[PBE+D3] BiSSbTe2, ultrathin sheet, parallel bilayer, Te-on-Sb stacking (remark: doubtful): EA = 4.33 eV
[DFT (r2SCAN)] C2Hf2N2NbTa [R3m, #160], 1/1 SL (remark: doubtful: it includes the strain energy of another functional's geometry): E_f = -1.31 eV atom⁻¹
[DFT (PBEsol)] Cd2MgO4Zn [P-4m2, #115], 1/1 SL: E_f = -1.53 eV atom⁻¹
[DFT (r2SCAN)] Co4HfZr [F-43m, #216], 1/1 SL: E_f = -0.18 eV atom⁻¹
[HSE06@PBE] C6GeSi [P-4m2, #115], 1/1 SL: calculated VBM–CBM gap = 2.25 eV
[DFT (LDA)] Cd2Pb2SSe2Te [Pc, #7], 2/2 SL: atomic volume = 25.3 Å³ per atom
[PET-OMat-S+D3(BJ) (machine-learned potential)] PtSSe, sheet: E_f = -0.27 eV atom⁻¹
[PW91] BiSbSnTe4, ultrathin sheet: E_vac − E_VBM = 5.07 eV
[PBE+D3(BJ)] yttrium monochloride, ultrathin sheet, bilayer, 180° twist, Cl on top of Cl: calculated VBM–CBM gap = 0.00 eV
[DFT (PBE)] Al2MnNi3Zn2 [P4mm, #99], 2/2 SL: electronic density of states near the Fermi level (within about 0.4 eV) = 0.496 states/eV per atom, spin polarization near the Fermi level = -14.09 %, maximum local spin moment = 2.953 μB
[PET-OMat-S (machine-learned potential)] CNNbTa [Pma2, #28], 2/2 SL: Voigt–Reuss–Hill shear modulus = 148.0 GPa, Hill-averaged Young's modulus = 382.8 GPa, Poisson's ratio (Voigt–Reuss–Hill average) = 0.293, polycrystalline longitudinal sound velocity = 6.697 km s⁻¹, polycrystalline shear wave velocity = 3.622 km s⁻¹, elastic Debye temperature θD = 540.5 K
[DFT (LDA)] wurtzite cadmium telluride [P63mc, #186]: CBM effective mass = 0.04 m₀; vs experimental value: CdTe (zincblende, F-43m): electron mass 0.1 m_e (300 K)
[DFT (PBE)] BiLiMg [P4/nmm, #129] (remark: doubtful: it includes the strain energy of another functional's geometry): E_f = -0.38 eV atom⁻¹
[hybrid DFT (HSE06)] CdBr2, sheet, two layers, turned 180°, Br over Br: E_vac − E_VBM = 8.04 eV
[DFT (PBEsol)] strontium selenite [P21/m, #11]: hole effective mass (harmonic mean over directions) = 1.857 m₀
[PET-OMat-S (machine-learned potential)] AsBrCaMg [Pmm2, #25]: bulk modulus K = 23 GPa
[DFT (PBEsol)] Ni3N [P6322]: atomic volume = 9.5 Å³ per atom
[DFT (PBE)] indium [I4/mmm, #139]: ρ0λ along c = 7.906 10⁻¹⁶ Ω m²
[MS2] kesterite CZTSe [I-4, #82] (remark: doubtful: it includes the strain energy of another functional's geometry): E_f = -0.33 eV atom⁻¹; vs experimental value: formation enthalpy -392 kJ/mol (calorimetry of direct synthesis from the elements)
[SCAN] AgFLi [P2/m, #10], 1/1 SL: calculated VBM–CBM gap = 0.00 eV
[PBE0@PBE] NaLiTaNbO6 [R3], 2 + 2 superlattice: calculated VBM–CBM gap = 5.81 eV
[DFT (PBEsol)] CdHgS2 [Pca21, #29], 2/2 SL: atomic volume = 25.1 Å³ per atom
[rev-vdW-DF2] AsI2S2Sb [P21/m, #11], 4/4 SL (remark: doubtful): hole effective mass (harmonic mean over directions) = 0.592 m₀
[DFT (PBE)] Ba2BrF2I [P4mm, #99], 1/1 SL: atomic volume = 28.6 Å³ per atom